DFT results

PBEsol predicts that BiSb (R3m) (+3% [0001] uniaxial strain) has an average volume per atom of 34.3 A^3/atom.

PET-MAD-S 1.6 (machine-learned potential) predicts that In3Ga2Al3P8 (Cm) (-0.75% biaxial strain in the (001) plane) has an average volume per atom of 22.1 A^3/atom.

PW91 predicts that a nanosheet of VSe2 has a workfunction of 4.94 eV.

PBEsol gives GeSc2S2Te2 (I-4m2) an average volume per atom of 24.3 A^3/atom.

r2SCAN predicts that Co2OS (R-3m) (spin polarisation off) (remark: doubtful: it includes the strain energy of another functional's geometry) has an energy relative to the ferromagnetically initialized state of 216.4 meV per Co atom.

PBEsol predicts that L12 LaPd3 (Pm-3m) (-3% biaxial strain in (001), no Poisson relaxation) has a Fermi-surface average of vF of 7.566 10⁵ m/s, a strain energy of 32.60 meV atom⁻¹ and an average in-plane normal stress (+ tensile, − compressive) of -10.50 GPa.

RPBE predicts that Ba2TiPbO6 (P4/mmm) has an average volume per atom of 15.3 A^3/atom.

vdW-DF2 gives Zn2As2O7 (C2/m) an average volume per atom of 13.1 A^3/atom. In experiments on Zn2As2O7 (C2/c), the volume is 12.13 Å³/atom (240 K, diffraction).

PBEsol gives Hf2ZrNbO8 (P-4m2) (remark: doubtful) an electronic DOS in a window of about ±0.4 eV centered on the Fermi energy of 0.259 states/eV per atom.

PBE+D3(BJ) gives KAlTe2 (I4/mcm) (+1% biaxial strain in the (001) plane) a calculated VBM–CBM gap of 1.68 eV.

PBE gives In2Hf2O7 (C2/m) ([010], [100] shear strain component = +2.25%) a mean nearest-neighbour distance of 1.999 Å, a smallest first-neighbour distance of indium of 2.121 Å and a longest In–neighbour distance in the first coordination sphere of 2.331 Å.

PBE+D3(BJ) predicts that CdSnO3 (R32) has a K0 of 140 GPa. In the lab, CdSnO3 (phase not stated) shows a bulk modulus of 185 GPa.